Be2(BO3)(OH)·H2O (space group Cc, no. 9) was studied in r2SCAN+rVV10 shifted to the HSE06 gap, where its refractive index at 589 nm for light polarized along c equals 1.49, its refractive index along a* (λ = 589 nm) equals 1.56 and its b-axis refractive index at 589 nm equals 1.58. Experiment gives Be2BH3O5 (P3c1) a refractive index of 1.4884 (at 589 nm, along c) and a refractive index of 1.5817 (at 589 nm, in the basal plane). AgCrSe2 (space group R-3m, no. 166) was studied in r2SCAN shifted to the HSE06 gap, where its ordinary refractive index at 589 nm equals 3.51 and its refractive index at 589 nm for light polarized along c equals 3.65. La2CoGeO6 (space group R-3, no. 148) was studied in r2SCAN+U shifted to the HSE06 gap, where its ordinary refractive index at 589 nm equals 2.14 and its refractive index at 589 nm for light polarized along c equals 2.08. Within r2SCAN+rVV10 shifted to the HSE06 gap, Rb8As2Te (space group Immm, no. 71) is found to have a n (E ∥ a, λ = 589 nm) of 2.79, a b-axis refractive index at 589 nm of 2.64 and a refractive index at 589 nm for light polarized along c of 2.77. Within r2SCAN+rVV10 shifted to the HSE06 gap, Cs2NbIBr5 (space group I4mm, no. 107) is found to have an ordinary refractive index at 589 nm of 1.98 and a refractive index at 589 nm for light polarized along c of 1.91. K3In(IO3)6 (space group P-1, no. 2) was studied in r2SCAN shifted to the HSE06 gap, where its refractive index at 589 nm in a direction 21° from the b axis equals 1.85, its refractive index at 589 nm for light polarized at 39° to a equals 2.00 and its n(589 nm) at 9° from c equals 2.02. KPd2O3 (space group R-3m, no. 166) was studied in r2SCAN shifted to the HSE06 gap, where its ordinary refractive index at 589 nm equals 2.80 and its refractive index at 589 nm for light polarized along c equals 2.06. Within r2SCAN+U shifted to the HSE06 gap, BaFe2F8 (space group C2, no. 5) is found to have a n(589 nm) at 25° from c of 1.57, a b-axis refractive index at 589 nm of 1.58 and a refractive index at 589 nm for light polarized at 16° to a of 1.60. Within r2SCAN+rVV10 shifted to the HSE06 gap, Na2InPuI6 (space group R3) is found to have an ordinary refractive index at 589 nm of 2.25 and a refractive index at 589 nm for light polarized along c of 2.30. Cs3BO3 (space group Pbam, no. 55) was studied in r2SCAN shifted to the HSE06 gap, where its n (E ∥ a, λ = 589 nm) equals 1.74, its b-axis refractive index at 589 nm equals 1.75 and its refractive index at 589 nm for light polarized along c equals 1.76. Within r2SCAN shifted to the HSE06 gap, Cd2GaSbO6 (space group R3, no. 146) is found to have an ordinary refractive index at 589 nm of 2.09 and a refractive index at 589 nm for light polarized along c of 2.06. Within r2SCAN shifted to the HSE06 gap, KBeScSe3 (space group Cmcm, no. 63) is found to have a n (E ∥ a, λ = 589 nm) of 2.66, a b-axis refractive index at 589 nm of 2.34 and a refractive index at 589 nm for light polarized along c of 2.56.